formula, symmetry, system, method, remark, result, measured
Se3 Sn1 Te1 Zr1, -, "atomically thin sheet, -1.5% in-plane biaxial strain", PBEsol, -, calculated bandgap energy 0.00 eV, -
Ag2 Al1 Cu1, "P4/mmm, #123", -, PBEsol, -, calculated bandgap energy 0.00 eV, -
Cu4 Pt1 Y1, "F-43m, #216", -, PBEsol, -, V/N 14.0 Å^3/atom, -
WMoS2Se2, -, "sheet, +1.6% uniaxial strain along a shortest lattice vector", Stillinger-Weber (force field), -, min. optical phonon freq. at Γ (imag. as negative) 127.1 cm^-1, -
zinc-blende InP, F-43m, -, HSE06@PBE, -, calculated lowest direct bandgap 1.242 eV, band gap = 1.29 eV (298 K)
Al1 N5 Sc4, "I4/m, #87", -, optB88-vdW, -, calculated bandgap energy 0.36 eV, -
O5 Ta2, "P-1, #2", -, HSE06, -, calculated bandgap energy 3.61 eV, O5 Ta2 (phase not stated): band gap = 4.0 eV (approximate)
Cu1 Fe1 Se2, "R-3m, #166", initial space group R-3m, PET-OMat-S (machine-learned potential), -, shear modulus (VRH average) 22.39 GPa; polycrystalline Young's modulus (Hill) 60.77 GPa; elastic stiffness coefficient c11 97.60 GPa; elastic stiffness coefficient c12 42.87 GPa; elastic stiffness coefficient c13 63.29 GPa; elastic stiffness coefficient c33 113.9 GPa, -
Ni4 Pb4 Pr3, "Immm, #71", -, PBE, -, cell parameter a 4.642 Å; unit-cell parameter b 7.163 Å; c-axis length 14.91 Å, -
Ge1 Mg1 O3, "C2/m, #12", uniaxial strain ε = +0.75% along [100], PBE, -, V/N 11.4 Å^3/atom, "unstrained Ge1 Mg1 O3 (C2/c): volume = 10.88 Å³/atom (293 K, diffraction)"
Pt, "Fm-3m, #225", -, PBEsol, -, V/N 15.0 Å^3/atom, volume = 15.09 Å³/atom (diffraction)
Bi1 O3 Ru1, "P4mm, #99", -, PBEsol, -, density of states within about 0.2 eV of the Fermi energy 0.489 states/eV per atom, -
B6 N5 P1, "Cm, #8", (010) in-plane biaxial strain of +1%, r²SCAN, -, electron band mass 0.45 mₑ, -
Ga2NP, P3m1, +2.4% uniaxial strain along [0001], PET-MAD-S 1.6 (machine-learned potential), -, min. optical phonon freq. at Γ (imag. as negative) 105.8 cm^-1, -
C4 Mo1 Si3, "P3m1, #156", -, LDA, -, density of states within about 0.2 eV of the Fermi energy 0.173 states/eV per atom, -
Ag1 I1 O6 Sr2, "Fm-3m, #225", -, MACE-MPA-0 (machine-learned potential), -, polycrystalline longitudinal elastic wave velocity vl 4.821 km/s; aggregate shear-wave velocity VS 2.313 km/s; θD from elastic constants 315.6 K, -
Cr1 Nb1 O4, "I-4m2, #119", -, PET-OMat-S (machine-learned potential), -, V/N 12.6 Å^3/atom, -
C3 Ge2, "R-3m, #166", -, PBE, doubtful: the gap is so narrow that the bands may be inverted, directionally averaged hole effective mass (harmonic mean) 0.259 mₑ, -
Co1 Ge3 Pd2 Ti3, "Amm2, #38", -, PBE, -, density of states within about 0.2 eV of the Fermi energy 0.780 states/eV per atom, -
HfNbSe4, -, sheet, PBE, -, enthalpy of formation -1.08 eV per atom, -
Ge1 O6 Si2, "C2, #5", strained +1.5% in shear between [010] and [100], PBEsol, without LO-TO splitting, ω_max(Γ) 1091 cm^-1, -
Ir1 O4 W1, "Pmmm, #47", -, CHGNet 0.3.0 (machine-learned potential), doubtful: it relaxed to a cell whose proportions differ from the given one's by over 8%, V/N 11.6 Å^3/atom, -
Ba2 Ga1 O6 Ta1, "P4/mmm, #123", -, PBE, doubtful, electron band mass 0.44 mₑ, -
Cr1 Na1 P2 S7, "C2, #5", -, LAK, -, largest on-site spin moment 2.960 μ_B, -
CdMgO2, R-3m, -, PBE+D3(BJ), -, electron band mass 0.21 mₑ, -
Cd4PTe2Br, Pmm2, +1.6% uniaxial strain along [100], PET-OMat-S+D3(BJ) (machine-learned potential), -, V/N 32.3 Å^3/atom, -
Ba1 O3 Sr2, "P-3m1, #164", uniaxial strain ε = -1% along [0001], PBEsol, -, min. optical phonon freq. at Γ (imag. as negative) 67.77 cm^-1, -
hcp Au, "P6_3/mmc, #194", -, PBE+D3(BJ), without LO-TO splitting, ω_max(Γ) 156 cm^-1, -
C2 V1 W1 Zr1, "R3m, #160", -, PET-OMAD-S (machine-learned potential), -, enthalpy of formation -0.44 eV per atom, -
Ge1 O4 Sn1, "Cmmm, #65", -, PBE, without LO-TO splitting, ω_max(Γ) 744 cm^-1, -
In2SeS, -, sheet, SCAN, without LO-TO splitting, ω_max(Γ) 279 cm^-1, -
Ge-III, -, "+1.5% [110] uniaxial strain, lateral dimensions fixed", GFN1-xTB (tight binding), -, strain energy 1.800 meV/atom; uniaxial normal stress (compression negative) 1.700 GPa, -